Q: What does DFT-PBEsol give for copper gallium diselenide (CuGaSe2) in No. 166 (remark: without LO-TO splitting)?
A: The top optical phonon is 321 cm⁻¹.
In the lab, CuGaSe2 (I-42d) shows a highest zone-centre phonon of 257 cm⁻¹ (polarised infrared reflectivity).

Task: estimate the DFT-PBEsol result for GaBPSb in P3m1.
Answer: lattice constant a 3.737 Å, lattice constant c 6.262 Å, density 5.115 g/cm³ and mean distance to the nearest neighbour 2.146 Å

Task: estimate the WC result for CaMg2Bi2 in P-3m1.
Answer: calculated smallest direct gap 0.526 eV

Q: What does DFT-r2SCAN give for cadmium telluride (CdTe)?
A: The mean electron mass is 0.09 electron masses.
When it is measured, the electron mass is 0.11 m_e (zincblende, 300 K).

Task: estimate the PBEsol on HSE06 bands with spin–orbit coupling result for indium phosphide (InP) (+1.5% biaxial strain in the (111) plane).
Answer: electron mobility at 300 K (mean over directions) 3914 cm²/(V s), electron mobility at 300 K (in the strained plane, on average) 3955 cm²/(V s), electron mobility at 300 K (normal to the strained plane) 3832 cm²/(V s), hole mobility at 300 K (mean over directions) 292.8 cm²/(V s), hole mobility at 300 K (in the strained plane, on average) 116.3 cm²/(V s) and hole mobility at 300 K (normal to the strained plane) 645.6 cm²/(V s)
In experiments on unstrained InP (cubic, F-43m), the hole mobility is 150 cm²/(V s) (300 K). In experiments on unstrained InP (sphalerite, F-43m), the electron mobility is 4600 cm²/(V s) (298 K).

Q: What does DFT-r2SCAN give for PtCu3 in Pm-3m?
A: The volume is 12.6 Å³ per atom.

Q: What does DFT-PBEsol give for CoNi3Al4 in No. 229?
A: The density of states within about 0.4 eV of the Fermi level is 0.523 states/eV per atom, the spin polarisation near the Fermi level is -10.31 % and the energy of mixing from NiAl and CoAl in the Pm-3m structure is 16.08 meV/atom.

Q: What does DFT-PBEsol give for titanium nitride (TiN) (+0.8% uniaxial strain along [111])?
A: The density of states within about 0.2 eV of the Fermi level is 0.403 states/eV per atom, the mean Fermi velocity is 7.305 10⁵ m/s, the Drude plasma energy (mean over directions) is 7.879 eV, the Drude plasma energy (in the basal plane) is 7.926 eV, the Drude plasma energy (along c) is 7.786 eV and the resistivity times mean free path, ρλ (mean over directions) is 5.970 10⁻¹⁶ Ω m².
In experiments on unstrained TiN (Fm-3m), the plasma energy is 7 eV.

Q: What does DFT-PBEsol give for BaMg2BiAs in No. 12?
A: The shear modulus (Hill average) is 27.84 GPa, the Young's modulus (Hill average) is 68.15 GPa, the highest zone-centre vibration of the computed cell is 274.0 cm⁻¹, the energy of mixing from BaMg2Bi2 and BaMg2As2 in the P-3m1 structure is 23.14 meV/atom, the Poisson's ratio (Hill average) is 0.224 and the longitudinal speed of sound in a polycrystal is 3.859 km/s.

Q: What does DFT-PBEsol give for wurtzite aluminum arsenide in No. 186?
A: The volume is 22.9 Å³ per atom.
In the lab, AlAs (F-43m) shows a volume of 22.67 Å³/atom (diffraction).

Q: What does DFT-PBE give for ordered W0.75Mo0.25 in No. 131?
A: The volume is 16.3 Å³ per atom.

Q: What does PET-OMat-S (machine-learned potential) give for TiTaRe2 in No. 99?
A: The shear modulus (Hill average) is 105.6 GPa, the Young's modulus (Hill average) is 276.4 GPa, the elastic constant C11 is 386.9 GPa, the elastic constant C12 is 175.8 GPa, the elastic constant C13 is 179.2 GPa and the elastic constant C33 is 336.8 GPa.

Q: What does DFT-PBEsol give for ordered AlP0.75As0.25 in No. 115?
A: The calculated smallest direct gap is 1.360 eV.

Q: What does DFT-PBEsol give for rock-salt titanium carbide (+1.6% biaxial strain in the (001) plane)?
A: The density of states within about 0.2 eV of the Fermi level is 0.152 states/eV per atom, the mean Fermi velocity is 5.635 10⁵ m/s, the Drude plasma energy (mean over directions) is 3.544 eV, the Drude plasma energy (in the basal plane) is 3.567 eV, the Drude plasma energy (along c) is 3.499 eV and the resistivity times mean free path, ρλ (mean over directions) is 23.85 10⁻¹⁶ Ω m².

Task: estimate the PET-OMAD-S (machine-learned potential) result for matlockite-type BaFCl.
Answer: volume 22.7 Å³ per atom
When it is measured, the volume is 23.56 Å³/atom (diffraction).

Q: What does DFT-r2SCAN give for face-centered cubic lanthanum (-1% biaxial strain in the (001) plane)?
A: The resistivity times mean free path, ρλ (in the basal plane) is 7.879 10⁻¹⁶ Ω m², the resistivity times mean free path, ρλ (along c) is 7.620 10⁻¹⁶ Ω m², the energy relative to the unstrained cell is 0.628 meV/atom and the mean in-plane stress, positive in tension is -0.322 GPa.

Task: estimate the DFT-PBEsol result for TiRuAgAl in No. 119.
Answer: elastic constant C44 68.75 GPa

Task: estimate the AM05 result for ordered In0.5Al0.5P in No. 115.
Answer: volume 23.2 Å³ per atom

Q: What does DFT-PBEsol give for LiAl in Fd-3m (on the lattice of LiZn)?
A: The density of states within about 0.2 eV of the Fermi level is 0.168 states/eV per atom, the mean Fermi velocity is 5.166 10⁵ m/s, the shear modulus (Hill average) is 47.54 GPa, the Young's modulus (Hill average) is 119.0 GPa, the elastic constant C11 is 109.9 GPa and the elastic constant C12 is 64.66 GPa.

Task: estimate the DFT-PBEsol result for MAX-phase Ti2AlN (at 5 GPa).
Answer: change in volume -2.803 %

Q: What does TASK give for Cs3Sb in P63/mmc?
A: The calculated smallest direct gap is 2.221 eV.
In the lab, Cs3Sb (alloy, Fd-3m) shows a band gap of 1.6 eV (300 K).

Q: What does DFT-PBEsol give for cubic strontium fluoride in No. 225?
A: The Poisson's ratio (Hill average) is 0.295, the longitudinal speed of sound in a polycrystal is 5.221 km/s, the transverse speed of sound in a polycrystal is 2.817 km/s and the elastic Debye temperature is 372.2 K.
Measurements on it find a Poisson's ratio of 0.29 (cubic, polycrystal, 293 K), a longitudinal speed of sound of 5.248 km/s (fluorite, 295 K, Hill average of single-crystal constants, ultrasonic pulse), a transverse speed of sound of 2.856 km/s (fluorite, 295 K, Hill average of single-crystal constants, ultrasonic pulse) and a Debye temperature of 380 K.

Q: What does DFT-PBE give for L12 yttrium trialuminide in No. 221?
A: The mean Fermi velocity is 7.535 10⁵ m/s.

Task: estimate the DFT-PBEsol result for half-Heusler TiNiGe (at 6 GPa).
Answer: mean electron mass 0.85 electron masses

Q: What does PBEsol on HSE06 bands with spin–orbit coupling give for lithium zirconium nitride (Li2ZrN2) in No. 164 (+1.6% biaxial strain in the (0001) plane) (remark: doubtful)?
A: The electron mobility at 300 K (normal to the strained plane) is 3.666 cm²/(V s).

Q: What does DFT-PBEsol give for BaSn5 in P6/mmm?
A: The resistivity times mean free path, ρλ (along c) is 13.95 10⁻¹⁶ Ω m².

Q: What does DFT-PBEsol give for TiCd in P4/nmm (+3% biaxial strain in the (001) plane)?
A: The resistivity times mean free path, ρλ (in the basal plane) is 13.84 10⁻¹⁶ Ω m², the resistivity times mean free path, ρλ (along c) is 14.20 10⁻¹⁶ Ω m² and the mean in-plane stress, positive in tension is 3.418 GPa.

Q: What does DFT-PBEsol give for ordered Sc0.5Ga0.5N in No. 156 (+1.5% biaxial strain in the (0001) plane)?
A: The shear modulus (Hill average) is 56.35 GPa, the Young's modulus (Hill average) is 149.6 GPa, the elastic constant C11 is 247.2 GPa, the elastic constant C12 is 115.6 GPa and the elastic constant C13 is 115.6 GPa.

Task: estimate the PW91 result for hexagonal nickel selenide.
Answer: density of states within about 0.2 eV of the Fermi level 0.613 states/eV per atom

Task: estimate the DFT-PBEsol result for wurtzite MgSe in P63mc (+2% biaxial strain in the (0001) plane).
Answer: strain normal to the (0001) plane -2.221 %

Task: estimate the PET-MAD-S 1.6 (machine-learned potential) result for YAlN2 in No. 156 (remark: without LO-TO splitting).
Answer: top optical phonon 742 cm⁻¹

Q: What does DFT (LDA) give for Ba2ClF3 in No. 224?
A: The shear modulus (Hill average) is 6.41 GPa, the Young's modulus (Hill average) is 18.49 GPa, the highest zone-centre vibration of the computed cell is 277.2 cm⁻¹ and the Poisson's ratio (Hill average) is 0.443.